Q: What does HSEsol give for a N_{O} center (next to 2 Ta) in TaNbO5 [Pmn2_1] (10% N-doped)?
A: The calculated gap between the highest occupied and lowest unoccupied levels is 0.000 eV, the net spin magnetic moment per cell is 1 Bohr magnetons and the largest single-site spin moment (m_max) is 0.641 Bohr magnetons.

Q: What does PBE give for LuNi2B2C [I4/mmm]?
A: The lattice parameter a is 3.471 Å and the c is 10.55 Å.
Experiment gives LuNi2B2C (I4/mmm) a = 3.464, c = 10.631 Å (diffraction).